Computed values

When InO (I4/mmm) is calculated with DFT (r2SCAN), the average volume per atom is 18.3 Å3/atom. When NaO3 (P2_1) (-0.5% uniaxial strain along [001]) is calculated with hybrid DFT (HSE06) (remark: doubtful: it relaxed to a cell whose proportions differ from the given one's by over 8%), the average volume per atom is 13.5 Å3/atom. In experiments on unstrained NaO3 (Imm2), the volume is 13.33 Å³/atom (diffraction).